Calculated properties

| Formula | Space group | System | Theory | Remark | Result | experiment |
|---|---|---|---|---|---|---|
| alpha-AlF3 | - | - | PET-OMat-S+D3(BJ) (machine-learned potential) | - | elastic tensor component C44 78.61 GPa | - |
| InAl2N2As | #119 | - | rev-vdW-DF2 | - | enthalpy of formation -0.47 eV per atom | - |
| HfW3Mo2N6 | C2/m | at 2 GPa | PBE | - | atomic volume 10.4 Å^3/atom | - |
| SeO2 | Pmc21 | +1% biaxial strain in the (001) plane | PBE+D3(BJ) | - | lattice parameter a 5.205 Å; length of lattice vector b 4.596 Å; c lattice constant 7.462 Å; ρ 4.129 g cm⁻³; mean nearest-neighbor separation 1.705 Å; shortest Se–neighbor distance in the first coordination shell 1.638 Å | unstrained SeO2 (downeyite, P42/mbc): density = 4.161 g/cm³ (X-ray) |
| HfWSi2 | #47 | 3 GPa | r2SCAN | - | lattice parameter a 3.442 Å; length of lattice vector b 3.927 Å; c lattice constant 4.556 Å; ρ 11.29 g cm⁻³; mean nearest-neighbor separation 2.611 Å; mean distance d_avg of the 12 nearest atoms from the Hf site 2.824 Å | - |
| AgIn | #187 | - | PBE | - | enthalpy of formation 0.01 eV per atom | - |
| Ga2AlAs3 | #156 | - | LDA | - | calculated minimum vertical band gap 0.778 eV | - |
| YCl3 | - | sheet | HSEsol | - | calculated minimum vertical band gap 6.533 eV | - |
| Sc2InGaO6 | P-3m1 | +2% biaxial strain in the (0001) plane | PBEsol | - | static dielectric constant ε_0 41.0 | - |
| Hg3Ni2Sb3 | Pn-3m | - | PBE | - | atomic volume 21.6 Å^3/atom | - |
| pyrolusite (MnO2) | - | +2% axial strain along [001] at fixed cross-section | PBEsol | - | calculated E_g 0.00 eV | unstrained MnO2 (P42/mnm): band gap = 0.26 eV (powder) |
| GaN | #42 | - | r²SCAN+rVV10 | - | atomic volume 13.0 Å^3/atom | GaN (P63mc): volume = 11.52 Å³/atom (diffraction) |
| c-HfO2 | - | - | GW (G0W0@PBE) | - | calculated E_g 5.22 eV | HfO2 (phase not stated): band gap = 5.5 eV |
| NiAgIn | #156 | +2% axial strain along [1-100] at fixed cross-section | rSCAN | - | electronic density of states near the Fermi level (within about 0.2 eV) 0.471 states/eV per atom | - |
| ordered Ge2PBr0.5I0.5 | #8 | - | RPBE | doubtful: it includes the strain energy of another functional's geometry | enthalpy of formation 0.09 eV per atom | - |
| BaPbZr2O6 | Cm | - | LDA | - | calculated E_g 3.32 eV | - |
| B3 AlP | - | -4.5% uniaxial strain parallel to [110] | r²SCAN+D3(BJ) | - | atomic volume 19.9 Å^3/atom | - |
| Ga3O4Cl | #123 | - | PBEsol | - | atomic volume 12.5 Å^3/atom | - |
| ordered Ge0.5Sn0.5MoTe3 | #146 | (0001) biaxial strain, ε = -0.5% | rev-vdW-DF2 | - | atomic volume 28.9 Å^3/atom | - |
| ordered Zr0.25Ti0.75Si0.75Ge0.25 | #6 | (001) biaxial strain, ε = +1.6% | PBEsol | - | largest Zr–ligand distance in the first coordination shell 2.917 Å; out-of-plane strain ε_⊥ for the (001) orientation -1.351 % | - |
| Hf6CN5 | #164 | +0.5% uniaxial strain parallel to [1-100] | PBEsol | - | electronic density of states near the Fermi level (within about 0.4 eV) 0.271 states/eV per atom; elastic strain energy 0.326 meV/atom; longitudinal stress in uniaxial tension (+) or compression (−) 1.918 GPa | - |
| 1T-SnSe2 | - | - | LDA | without LO-TO splitting | ω_max(Γ) 243 1/cm | - |
| HfTe2 | #164 | -1.5% uniaxial strain parallel to [1-100] | PBE+D3(BJ) | - | atomic volume 28.3 Å^3/atom | - |
| alpha-CaF2 | - | under biaxial strain of +2.4% in the (001) plane, other dimensions fixed | PBEsol | - | static dielectric constant ε_0 9.4 | unstrained CaF2 (Fm-3m): static permittivity = 6.47 |